r²SCAN run on ZnGeN2 (I-42d), temperature: 300 finished: lattice thermal conductivity in its best direction at 300 K by the Boltzmann equation in r2SCAN = 69.29 W/(m K), mean lattice thermal conductivity with one isotope of each element at 300 K by the Boltzmann equation in r2SCAN = 70.13 W/(m K), share of the heat-carrying phonons' scattering that is by four-phonon collisions at 300 K by the Boltzmann equation in r2SCAN = 3.4 %, free path beyond which half of the heat is carried at 300 K by the Boltzmann equation in r2SCAN = 314.2 nm, lattice thermal conductivity along a at 300 K by the Boltzmann equation in r2SCAN = 61.64 W/(m K), lattice thermal conductivity along b at 300 K by the Boltzmann equation in r2SCAN = 61.64 W/(m K)
PBE0 run on HfO₂ (C2/m, no. 12) finished: volume = 14.5 Å³/atom [observed: HfO2 (P21/c): volume 11.53 Å³/atom (diffraction)]
Boltzmann equation in PET-MAD, on a structure that the potential relaxed and DFT didn't run on ZnO (P42/mnm), temperature: 300 finished: share of the lattice thermal conductivity that is tunnelling between modes at 300 K by the Boltzmann equation in a learned potential = 0.66 %, share of the heat-carrying phonons' scattering that is by four-phonon collisions at 300 K by the Boltzmann equation in a learned potential = 9.3 %, free path beyond which half of the heat is carried at 300 K by the Boltzmann equation in a learned potential = 101.4 nm, lattice thermal conductivity along a at 300 K by the Boltzmann equation in a learned potential = 25.71 W/(m K), lattice thermal conductivity along b at 300 K by the Boltzmann equation in a learned potential = 25.71 W/(m K), lattice thermal conductivity along c at 300 K by the Boltzmann equation in a learned potential = 32.47 W/(m K) [observed: ZnO (P63mc): thermal conductivity 54 W/(m K) (single crystal, along c, 300 K); ZnO (wurtzite, P63mc): thermal conductivity 60 W/(m K) (in the basal plane)]
optB88-vdW run on monoclinic TaTe₂ (C2/m, no. 12) finished: density = 8.87 g/cm³, energy above competing phases = -45 meV/atom, states at Fermi level = 0.38 per eV per atom [observed: density 9.16 g/cm³ (monoclinic)]
r²SCAN run on TaNbO2I4 (P1) finished: electronic permittivity by r2SCAN = 6.56
r2SCAN+rVV10 run on Bi₂AgMg₂ (C2/m, no. 12) finished: plasma frequency along a = 1.24 eV, plasma frequency along b = 7.03 eV, plasma frequency along c = 1.20 eV, highest plasma frequency of any direction = 7.03 eV
r²SCAN run on Al₂AcLaO₆(110) (Fm-3m, no. 225), another cut (remark: may be polar) finished: surface energy = 4.39 J/m2
r2SCAN+rVV10 run on NbBO₄(101) (I4₁/amd, no. 141) finished: ionization potential = 7.45 eV